Calculated properties

Crystal	Symmetry	System	experiment	Method	Remark	Result
Nb4W5Mo (110) surface	#123	9.0 Å slab	-	DFT (PBEsol)	-	work function Φ 4.68 eV
RbTlLiMnH6	#156	-	-	hybrid DFT (HSE06)	-	volume 14.1 A^3/atom
Hf2Rh6C (111) surface	#225	4.6 Å slab	-	DFT (PBEsol)	-	calculated bandgap energy 0.00 eV
Mg2WRh3	#123	Zn-on-Mg substitution, 1/8 substitution	-	DFT (PBEsol)	-	substitutional energy -0.08 eV
Rb2AgCoCl6	Fm-3m	S substituting for Cl, 1 in 24	-	r²SCAN+rVV10	doubtful: the run may have ended in a false, metastable or unconverged electronic or spin state	substitutional energy 2.13 eV
MgYPd5AsP	#99	-	-	MACE-MPA-0 (machine-learned potential)	-	G_Hill 33.01 GPa; Young's modulus E in the Hill approximation 90.40 GPa; frequency of the highest optical mode at Γ in the computed cell 293.6 1/cm; excess enthalpy over a mechanical mixture of P4/mmm MgYPd5P2 and P4/mmm MgYPd5As2 5.566 meV/atom; Poisson's ratio νH in the Hill approximation 0.369; vL (polycrystal) 4.367 km/s
HfAuAl	#194	-	-	PET-OMat-S (machine-learned potential)	-	bulk modulus 122 GPa
Ti8Ru3Pd	#123	neutral Ti-on-Ru antisite defect (site 1 of 2), 48-atom cell, μi = μi(pure element)	-	DFT (r2SCAN)	-	defect formation energy 2.37 eV
Ru2CoNi (11-20) surface	#187	6.5 Å slab	-	DFT (PBEsol)	-	density of states within about 0.2 eV of the Fermi energy 1.505 states/eV per atom; spin polarisation of the electronic states near the Fermi level 6.44 %; largest on-site spin moment 1.635 Bohr magnetons
FrAsH (010) surface	#12	8.6 Å slab	-	hybrid DFT (HSE06)	doubtful: it includes the strain energy of another functional's geometry	surface energy γ 0.35 J m⁻²
Pt3Ag5	#123	-	-	r²SCAN+D3(BJ)-ATM	doubtful	density of states within about 0.4 eV of the Fermi energy 0.694 states/eV per atom
Sb2SSe2	R3m	sheet, 3 layers	-	TASK	doubtful	CBM depth below vacuum 5.33 eV
TiTa2Si6	#21	-	-	DFT (PBEsol)	-	volume 14.1 A^3/atom
Ni4Au2Si7 (001) surface	#12	14.9 Å slab	-	rMS-RPBEl	-	work function Φ 4.74 eV
SnGe4SiN8	#82	neutral vacant N site (next to 2 Ge and 1 Si), cell size N_atoms = 28	-	TM	-	net magnetic moment of the simulation cell (spin only) 1 Bohr magnetons; largest on-site spin moment 0.204 Bohr magnetons
Y5TiN6	#12	-	-	DFT (PBEsol)	without LO-TO splitting	maximum zone-center phonon frequency (no LO-TO splitting) 584 1/cm
Sc6NiGa5	#65	-	-	DFT (PBEsol)	-	volume 17.7 A^3/atom
W	Pm-3n	Ag substituting for W (14-fold site), 6.25% Ag	-	DFT (r2SCAN)	-	density of states within about 0.4 eV of the Fermi energy 0.478 states/eV per atom
europous iodide	#61	-	EuI2 (Pnma): volume = 41.82 Å³/atom (293 K, diffraction)	DFT (r2SCAN)	-	volume 41.3 A^3/atom
Pt4PdCu4	#139	-	-	EAM (force field)	-	second-order elastic constant C44 82.86 GPa; Poisson's ratio νH in the Hill approximation 0.371; vL (polycrystal) 4.142 km/s; polycrystalline shear wave velocity 1.877 km/s; θD from elastic constants 267.2 K
reidite (zirconium(IV) silicate)	-	-	ZrSiO4 (I41/amd): band gap = 7.1 eV (estimate from synchrotron-excited luminescence spectra)	DFT (PBEsol)	-	calculated largest spacing between adjacent energy levels near the Fermi level 4.244 eV; calculated electronic gap between occupied and empty levels 4.244 eV
Rh8Sn (100) surface	#139	8.1 Å slab	-	DFT (PBEsol)	-	calculated bandgap energy 0.00 eV
In3Ga3PSb5	#8	B-on-Ga substitution (site 1 of 3), x_B = 16.7%	-	r²SCANh	doubtful: differences from other cells or methods may come from unequal k-meshes, smearings or other settings	calculated largest spacing between adjacent energy levels near the Fermi level 0.744 eV; calculated electronic gap between occupied and empty levels 0.744 eV
Ni3AgCo2Sn2	Pm	-	-	DFT (PBEsol)	-	density of states within about 0.4 eV of the Fermi energy 1.012 states/eV per atom; spin polarisation of the electronic states near the Fermi level -40.32 %; largest on-site spin moment 1.024 Bohr magnetons
SrAu2SiSe4	I222	(100) surface, 9.8 Å film	-	DFT (r2SCAN)	-	average nearest-neighbour interatomic distance 2.435 Å; film thickness (nucleus to nucleus) 10.27 Å; shortest interatomic contact 2.262 Å
In4Ga3AlSe8	#111	-	-	DFT (PBEsol)	-	density of states within about 0.4 eV of the Fermi energy 0.122 states/eV per atom
1T-titanium(IV) selenide	#164	Pb-on-Ti substitution, 1/9 substitution	-	DFT (r2SCAN)	doubtful: it includes the strain energy of another functional's geometry	substitutional energy 4.18 eV
luzonite Cu3AsS4	-	Sn-on-As substitution, 1/4 substitution	-	DFT (PBEsol)	-	density of states within about 0.4 eV of the Fermi energy 0.335 states/eV per atom
ZrTi2Se6	-	neutral vacant Se site (next to 1 Ti and 2 Zr) in a sheet, cell size N_atoms = 27	-	vdW-DF2	-	calculated largest spacing between adjacent energy levels near the Fermi level 0.535 eV; calculated electronic gap between occupied and empty levels 0.000 eV
Sr7Ag3	#186	-	-	HSE12s	-	density of states within about 0.4 eV of the Fermi energy 0.773 states/eV per atom
Sc5AsSe4 (100) surface	#71	3.8 Å slab	-	rev-vdW-DF2	-	density of states within about 0.2 eV of the Fermi energy 0.952 states/eV per atom
Co4Hf2Si3Ge	Amm2	-	-	optB88-vdW	-	density of states within about 0.4 eV of the Fermi energy 0.590 states/eV per atom